First-principles data

Ni2Ag3 (space group I4/mmm, no. 139); SevenNet-l3i5 (machine-learned potential); volume: 15.2 Å³ per atom
Ag8In2SnPbSb4 (space group Cmmm, no. 65); r2SCAN+SOC; volume: 23.3 Å³ per atom
Li2TlAsI6 (space group R-3); GGA-PBEsol; volume: 35.9 Å³ per atom
RhNi4 (space group I4/mmm, no. 139), +2% biaxial strain in the (001) plane; rVV10; volume: 12.1 Å³ per atom
LaAlTiO5 (space group C2/c, no. 15); HSE; volume: 12.5 Å³ per atom
CaZnSSe (space group P63mc, no. 186); MACE-MPA-0 (machine-learned potential); volume: 27.7 Å³ per atom
Cs2FeBrF6 (space group I4/mmm), spins alternating (001) planes; GGA-PBEsol (remark: doubtful: the cells may differ in a second way, such as a distortion that only some of them made, so their differences needn't come from the stated change); volume: 19.8 Å³ per atom
AgCuHgPbS4 (space group I-4, no. 82); PET-OMAD-S (machine-learned potential); volume: 23.1 Å³ per atom
Zn3Hg5S8 (space group Pm); PET-OMAD-S (machine-learned potential); volume: 22.8 Å³ per atom
AgNiS2 (space group P63/mmc, no. 194), +2.25% biaxial strain in the (0001) plane; r²SCAN; volume: 18.1 Å³ per atom
Ba2Sr2SiGeS8 (space group Pm); PET-OMAD-S+D3(BJ) (machine-learned potential); volume: 24.1 Å³ per atom
Hf3Ru4Zn (space group R-3m, no. 166), +1% biaxial strain in the (0001) plane; r2SCAN+D3(BJ)-ATM; volume: 16.0 Å³ per atom
In5AlP3Sb3 (space group Amm2, no. 38); GGA-PBEsol; volume: 23.5 Å³ per atom
C4H12F4O2S2Sn2 (space group P-1, no. 2), at 6 GPa; r2SCAN+D3(BJ); volume: 9.1 Å³ per atom [expt.: C4H12F4O2S2Sn2 (P-1) at ambient pressure: volume = 11.90 Å³/atom (100 K, diffraction)]
LaGa2 (space group P6/mmm); PET-MAD-S 1.6 (machine-learned potential); volume: 23.6 Å³ per atom [expt.: volume = 23.71 Å³/atom (diffraction)]
MgGa2GeN4 (space group Pmm2, no. 25); r²SCAN; volume: 11.7 Å³ per atom